First-principles data

Formula  Symmetry  System  Functional  Remark  Result  measured
Pb3O4  Pbam  -  HSE  -  computed largest eigenvalue gap in the neighborhood of the Fermi level 2.044 eV; computed E_gap (HOMO-LUMO) 2.044 eV  Pb3O4 (red lead, P42/mbc): band gap = 2.14 eV
Hf4SSe7  Pm  -  TASK  -  computed largest eigenvalue gap in the neighborhood of the Fermi level 1.338 eV; computed E_gap (HOMO-LUMO) 1.338 eV  -
rhombohedral NaBiF6  R-3, rhombohedral  Mg_Na, 1 in 4  GGA-PBEsol  -  computed largest eigenvalue gap in the neighborhood of the Fermi level 4.268 eV; computed E_gap (HOMO-LUMO) 0.000 eV  -
β1-K2ThF6  -  O_F (10-fold site), 8.33% O  B1WC  doubtful  computed largest eigenvalue gap in the neighborhood of the Fermi level 4.108 eV  -
rhombohedral CdTlN3O6  R3, rhombohedral  Se_O (site 1 of 2), 4.17% Se  r2SCANh  -  computed largest eigenvalue gap in the neighborhood of the Fermi level 2.463 eV; computed E_gap (HOMO-LUMO) 2.463 eV  -
RbKPdBr4  Pmmm  Cl substituting for Br, 1 in 16  HSE  -  computed largest eigenvalue gap in the neighborhood of the Fermi level 2.744 eV; computed E_gap (HOMO-LUMO) 2.744 eV  -
CaGeO3 wollastonite  P-1, triclinic  In_Ca (site 3 of 3), 1 in 6  r2SCAN+D3(BJ)-ATM  -  computed largest eigenvalue gap in the neighborhood of the Fermi level 3.090 eV; computed E_gap (HOMO-LUMO) 0.000 eV  -
orthorhombic CuGeO3  Pmma, orthorhombic  Ru_Ge, 25% Ru  HSE  not the ground state  computed largest eigenvalue gap in the neighborhood of the Fermi level 1.726 eV; computed E_gap (HOMO-LUMO) 1.726 eV; largest local magnetic moment (spin contribution) 0.739 μ_B  undoped CuGeO3 (orthorhombic chain germanate, Pmma): band gap = 3.5 eV (optical absorption)
trigonal Mg3Nb6O11  P-3m1, trigonal  Y_Mg (6-fold site), 1 in 6  HSE  -  computed largest eigenvalue gap in the neighborhood of the Fermi level 1.040 eV; computed E_gap (HOMO-LUMO) 0.000 eV  -
orthorhombic Cu2SiS3  Cmc21, orthorhombic  -  HSE  -  computed largest eigenvalue gap in the neighborhood of the Fermi level 2.497 eV; computed E_gap (HOMO-LUMO) 2.497 eV  Cu2SiS3 (Cc): band gap = 2.56 eV (powder)
trigonal K2IrF6  P-3m1, trigonal  Sr_K, 1 in 6  r2SCAN+D3(BJ)  -  computed largest eigenvalue gap in the neighborhood of the Fermi level 2.663 eV; computed E_gap (HOMO-LUMO) 0.000 eV  -
tetragonal ordered Sc0.8Ga0.2N  I4/mmm, tetragonal  -  HSE  -  computed largest eigenvalue gap in the neighborhood of the Fermi level 1.168 eV; computed E_gap (HOMO-LUMO) 1.168 eV  -